Computed values

DFT-r2SCAN predicts that Sr6YAl(BO3)6 (R-3) has a volume of 12 Å^3/atom.
DD-RSH-CAM with spin-orbit coupling gives enargite Cu3AsS4 a calculated Eg of 1.1 eV. When it is measured, the band gap is 1.24 eV.